Compound & Space group & System & Theory & Remark & Result & experiment \\
\hline
BaMnSc$_{2}$S$_{5}$ & Amm2 & - & r2SCAN meta-GGA & - & density 3.61 g/cm³; energy above competing phases 17 meV/atom; cohesive energy 5.15 eV/atom & - \\
KCo$_{3}$Ru$_{4}$O$_{12}$ & P-1 & NM calculation & r2SCAN meta-GGA & - & formation energy -1.10 eV per atom & - \\
V2Fe4BeSi & P4/mmm & (111) surface, no spin & r2SCAN meta-GGA & - & work function 4.19 eV & - \\
Zr$_{2}$CoN & Cmcm & double counting: fixed, bands: pbesol, kelvin: 600 & PBEsol+DMFT at 600 K with a fixed double counting, paramagnetic & - & paramagnet's gap by DMFT 0.0 eV; mass enhancement by DMFT 1.43; electronic heat capacity coefficient γ by DMFT, per formula unit 11.7 mJ/(mol K²); paramagnet's largest lasting local moment along one axis by DMFT 0.39 μB; largest instantaneous local moment along one axis by DMFT 1.47 μB & - \\
Li$_{4}$Ni$_{3}$Mn$_{3}$Nb$_{2}$O$_{16}$ & P1 & - & r2SCAN+U & the magnetic order is undecided & net magnetic moment 0.11 μB per atom & - \\
NiAs-type MgTe & P6$_{3}$/mmc & (11-24) surface plane & r2SCAN+rVV10 & - & ionization potential 5.28 eV & - \\
MnFe4N5 & I-4 & - & GGA-PBEsol & - & volume 9.1 Å³ per atom & - \\
Ba$_{3}$SrAl$_{2}$Os$_{2}$O$_{12}$ & Pn-3m & - & r2SCAN meta-GGA & - & magnetisation with spins free to turn 0.00 T; net moment per magnetic atom with spins free to turn 0.00 μB & - \\
BiNiO$_{2}$F & Cm & - & r2SCAN+rVV10 & - & formation energy -1.61 eV per atom & - \\
MgGeO3 & P-1 & no spin & r2SCAN meta-GGA & - & formation energy -2.14 eV per atom & MgGeO3 (phase not stated): formation enthalpy -1208.3 kJ/mol (298 K) \\
Li$_{3}$Cd$_{8}$VS$_{12}$ & P-4 & - & r2SCAN meta-GGA & - & density 3.94 g/cm³; energy above competing phases 34 meV/atom; cohesive energy 3.14 eV/atom & - \\
Ti2O3(SO4) & Cccm & - & r2SCAN meta-GGA & - & volume 13.0 Å³ per atom & - \\
PaN$_{2}$ & Fm-3m & (210) surface plane & r2SCAN meta-GGA & - & surface energy 0.15 J/m² & - \\
B27 HfB & - & NM calculation & r2SCAN meta-GGA & - & formation energy -0.79 eV per atom & HfB (phase not stated): formation enthalpy -47 kcal/mol (298 K) \\
ScCr$_{2}$As$_{2}$ & P4/nmm & - & r2SCAN+rVV10 & - & formation energy -0.75 eV per atom & - \\
Rb2NaScBr6 & Fm-3m & - & HSE06 hybrid DFT & - & theoretical least direct gap 4.52 eV & - \\
wurtzite MgS & - & - & r2SCAN+rVV10 & - & net magnetic moment 0.00 μB per atom & - \\
MgO & Pm-3m & - & r2SCAN meta-GGA & - & net magnetic moment 0.00 μB per atom & - \\
MnNb$_{12}$O$_{11}$ & I4/mmm & - & r2SCAN meta-GGA & - & shear modulus 120 GPa; Young's modulus 308 GPa & - \\
Nb$_{3}$V$_{2}$Te$_{4}$ & P2/m & - & r2SCAN meta-GGA & - & theoretical band gap 0.00 eV & - \\
MnTcF$_{6}$ & Pmn2$_{1}$ & - & r2SCAN+U & - & net magnetic moment 0.00 μB per atom & - \\
NiAlO$_{2}$ & C222 & double counting: following, bands: r2scan, kelvin: 600 & r2SCAN+DMFT at 600 K & - & share of one kind of magnetic ion in the states at the poorer edge of the gap by DMFT 0.00 % & - \\
Ca$_{7}$LaCo$_{8}$N$_{8}$ & P-4m2 & - & r2SCAN meta-GGA & - & formation energy -0.72 eV per atom & - \\
CrP & Pnma & - & r2SCAN meta-GGA & - & volume 13.9 Å³ per atom & volume 12.47 Å³/atom (diffraction) \\
cubic GeSe & - & - & GGA-PBEsol & - & volume 21.5 Å³ per atom & GeSe (Pnma): volume 22.91 Å³/atom (diffraction) \\
Fe2AlMoO6 & R3 & - & r2SCAN+U & - & shear modulus 89 GPa; Young's modulus 236 GPa & - \\
gamma-Ge$_{3}$N$_{4}$ & Fd-3m & - & r2SCAN meta-GGA & - & shear modulus 182 GPa; Young's modulus 438 GPa & shear modulus 141 GPa (γ, spinel, nanoindentation) \\
KNbMoO$_{6}$ & Cc & (111) surface plane & r2SCAN+rVV10 & - & surface energy 0.70 J/m² & - \\
RhCuZn$_{2}$ & Fm-3m & - & r2SCAN meta-GGA & - & net magnetic moment 0.00 μB per atom & - \\
LiLa$_{3}$HfTiO$_{9}$ & P-1 & - & HSE06 hybrid DFT & - & theoretical least direct gap 5.25 eV; theoretical band gap with spin-orbit coupling 5.24 eV & - \\
GaTiO$_{3}$ & P2$_{1}$/m & - & r2SCAN+U & - & formation energy -2.56 eV per atom & - \\
Y2Pt2BiSb & R-3m & - & a learned potential, on a structure that the potential relaxed and DFT didn't & - & volume by a learned potential, on a structure that it relaxed and DFT didn't 23.30 Å³ per atom; formation energy by a learned potential, on a structure that it relaxed and DFT didn't -0.998 eV per atom; energy above rivals by a learned potential, on a structure that it relaxed and DFT didn't 199 meV per atom & - \\